Calculated properties

Calculations on a neutral S-on-Se antisite (SSe) (6-fold site) in Ge₈SSe₂Te₅ [Pm, #6] (supercell of 32 atoms) with HSE06 yield a computed largest gap near EF of 0.664 eV and a computed gap between the highest occupied and lowest unoccupied levels of 0.664 eV.
Calculations on the magnesium zinc telluride MgZn₂Te₃ [I4̄m2, #119] with HSE06 yield a computed largest gap near EF of 2.428 eV and a computed gap between the highest occupied and lowest unoccupied levels of 2.428 eV.
With HSE06, we obtain for Cu₂ZnSiSe₂Te₂ [C2, #5] a computed largest gap near EF of 1.418 eV and a computed gap between the highest occupied and lowest unoccupied levels of 1.418 eV.
With HSEsol, we obtain for a neutral Si-on-Ge antisite (SiGe) in GeSi₇ [Pmma, #51] (supercell of 32 atoms) a computed largest gap near EF of 1.042 eV and a computed gap between the highest occupied and lowest unoccupied levels of 1.042 eV.
With PBEsol, we obtain for a neutral rubidium antisite on the potassium site in RbK2Bi [Fm-3m] (32-site supercell) a computed largest gap near EF of 0.343 eV and a computed gap between the highest occupied and lowest unoccupied levels of 0.343 eV.
Calculations on a neutral vacancy on the Mg sublattice (VMg) in cesium rubidium magnesium antimonide CsRbMg₂Sb₂ [P4mm, #99] (supercell of 24 atoms) with HSE06 (remark: doubtful: the moment doesn't fit the electron count, so bands are partly filled on this k-mesh) yield a computed largest gap near EF of 0.874 eV, a computed gap between the highest occupied and lowest unoccupied levels of 0.000 eV, a net magnetic moment of the simulation cell (spin only) of 1.5 μ_B and a highest spin moment of any atom of 0.248 μ_B.
Calculations on a neutral As-on-P antisite (AsP) in Ga₂Al₃PAs₄ [R3m, #160] (supercell of 70 atoms) with GW (G0W0@r2SCAN) yield a computed largest gap near EF of 2.117 eV and a computed gap between the highest occupied and lowest unoccupied levels of 2.117 eV.
Calculations on Ni substituting for Co in CoAsO4 [Pnc2] (1 in 4) with DD-RSH-CAM (remark: doubtful) yield a computed largest gap near EF of 2.029 eV.
Calculations on a neutral Al-on-Bi antisite in AlBiO4 [Cmmm] (24-atom cell) with HSE06 yield a computed largest gap near EF of 2.472 eV, a computed gap between the highest occupied and lowest unoccupied levels of 1.195 eV, a net magnetic moment of the simulation cell (spin only) of 2 μ_B and a highest spin moment of any atom of 0.716 μ_B.
Calculations on substitutional Ti on the Mg site (TiMg) in magnesium carbide MgC₂ [P4₂/mnm, #136] (1 out of 16) with HSE06 yield a computed largest gap near EF of 2.094 eV, a computed gap between the highest occupied and lowest unoccupied levels of 1.126 eV, a net magnetic moment of the simulation cell (spin only) of 2 μ_B and a highest spin moment of any atom of 1.209 μ_B.
With GW (G0W0@r2SCAN), we obtain for a neutral N vacancy in CsCdN3O6 [R3] (33-atom cell) a computed largest gap near EF of 4.086 eV and a computed gap between the highest occupied and lowest unoccupied levels of 4.086 eV.
With HSE06, we obtain for a neutral Sb-on-Ga antisite (SbGa) (site 2 of 3) in gallium aluminum antimonide Ga₅Al₂Sb₇ [P1, #1] (supercell of 28 atoms) a computed largest gap near EF of 0.582 eV and a computed gap between the highest occupied and lowest unoccupied levels of 0.246 eV.
Experimentally, undoped SnS (alpha-SnS, orthorhombic Pnma) has a band gap of 1.05 eV. Calculations on substitutional Ge on the S site (GeS) in α-SnS (1 out of 16) with HSE06 yield a computed largest gap near EF of 0.504 eV and a computed gap between the highest occupied and lowest unoccupied levels of 0.000 eV.
Experimentally, SnSe2 (P-3m1) has a band gap of 0.97 eV (trigonal, indirect). With HSE06, we obtain for 1T-SnSe2 [P-3m1] a computed largest gap near EF of 1.336 eV and a computed gap between the highest occupied and lowest unoccupied levels of 1.336 eV.
As measured, undoped FePS (arsenopyrite type, P21/c) has a band gap of 0.25 eV (ceramic, thermal gap, from data above 500 K, resistivity versus temperature). With r2SCAN, we obtain for substitutional Si on the P site (SiP) in FePS [P2₁/c, #14] (dopant: Si, 12.5%) a computed largest gap near EF of 0.277 eV and a computed gap between the highest occupied and lowest unoccupied levels of 0.277 eV.
Calculations on the neutral P self-interstitial (Pᵢ) in CrPO₄F [C2/c, #15] (supercell of 28 atoms) with HSEsol yield a computed largest gap near EF of 3.065 eV, a computed gap between the highest occupied and lowest unoccupied levels of 3.065 eV, a net magnetic moment of the simulation cell (spin only) of 13 μ_B and a highest spin moment of any atom of 3.315 μ_B.
With TPSS, we obtain for a neutral Cr-on-Pd antisite in a sheet of CrPd2O6 (27-atom cell) a computed largest gap near EF of 0.402 eV and a computed gap between the highest occupied and lowest unoccupied levels of 0.000 eV.
With B3LYP, we obtain for substitutional Ca on the Mg site (CaMg) in magnesium nickel oxide MgNi₂O₄ [I4₁/amd, #141] (1 out of 4) a computed largest gap near EF of 2.306 eV, a computed gap between the highest occupied and lowest unoccupied levels of 2.306 eV, a net magnetic moment of the simulation cell (spin only) of 8 μ_B and a highest spin moment of any atom of 0.872 μ_B.
Calculations on a neutral Se interstitial in Pb5S3SeTe [Imm2] (30-atom cell) with PBEsol yield a computed largest gap near EF of 0.363 eV and a computed gap between the highest occupied and lowest unoccupied levels of 0.363 eV.
Calculations on a neutral Sb-on-P antisite (SbP) in GaAl₂PSb₂ [Cm, #8] (supercell of 30 atoms) with r2SCAN+rVV10 (remark: doubtful: the k-points may have missed a band edge, or a crossing of bands) yield a computed largest gap near EF of 1.073 eV and a computed gap between the highest occupied and lowest unoccupied levels of 1.073 eV.
With DD-RSH-CAM, we obtain for substitutional vanadium on the Ta site in sodium tantalum sulfide Na₃TaS₄ [I4̄2m, #121] (1 out of 5) a computed largest gap near EF of 4.778 eV and a computed gap between the highest occupied and lowest unoccupied levels of 4.778 eV.
With LDA, we obtain for Ca₅H₅BrCl₉ [P1, #1] (intermediate pair configuration) a computed largest gap near EF of 5.345 eV and a computed gap between the highest occupied and lowest unoccupied levels of 5.345 eV.
With HISS+SOC, we obtain for Cd2ZnS2Se [R3] a computed largest gap near EF of 2.331 eV and a computed gap between the highest occupied and lowest unoccupied levels of 2.331 eV.
Calculations on the magnesium zinc sulfide MgZn₂S₃ [I4̄m2, #119] with HSE06 yield a computed largest gap near EF of 3.663 eV and a computed gap between the highest occupied and lowest unoccupied levels of 3.663 eV.